Simulation summary

| compound | space group | experiment | theory | mean atomic volume [Å³/atom] |
|---|---|---|---|---|
| Mn₂Co₃Al | Cmmm, no. 65 | - | MACE-MPA-0 (machine-learned potential) | 11.8 |
| Ti₅In₆ | Immm, no. 71 | - | r2SCAN+D3(BJ) | 19.5 |
| Zr₂N₂Se | P6₃/mmc, no. 194 | - | r2SCAN | 15.3 |
| Ca₃Ag₃As₂Sb | P-62m, no. 189 | - | r2SCAN+rVV10 | 22.1 |
| Ti₂Ni₂Zn₃ | R-3m, no. 166 | - | MACE-MPA-0 (machine-learned potential) | 14.2 |
| Mg₃Ir₂PdIn₃ | P-62m, no. 189 | - | PET-OMat-S (machine-learned potential) | 18.6 |
| lead diselenide | I4/mcm, no. 140 | - | r2SCAN | 27.3 |
| CrRh₂Te₄ | C2/m, no. 12 | - | PBEsol | 21.7 |
| InGaAl3Sb5 | R3m | - | PBEsol | 30.1 |
| Ni₈Pd₂AlGa₅ | I4/mmm, no. 139 | - | PET-OMat-S (machine-learned potential) | 12.5 |
| Y₂Al₃Si₂ | C2/m, no. 12 | volume = 19.11 Å³/atom (293 K, diffraction) | MACE-MPA-0 (machine-learned potential) | 19.1 |
| ScCrW₄ | Cm, no. 8 | - | PET-OMat-S (machine-learned potential) | 16.0 |
| SrFe₂O₆ | P-31m, no. 162 | - | r2SCAN | 12.4 |
| CaMgN₁₂ | F222, no. 22 | - | r2SCAN | 12.1 |
| Zn₂SnSiAs₄ | I-42m, no. 121 | - | r2SCAN | 23.2 |
| CdHgSnSiP₄ | Ama2, no. 40 | - | PET-MAD-S 1.6 (machine-learned potential) | 23.4 |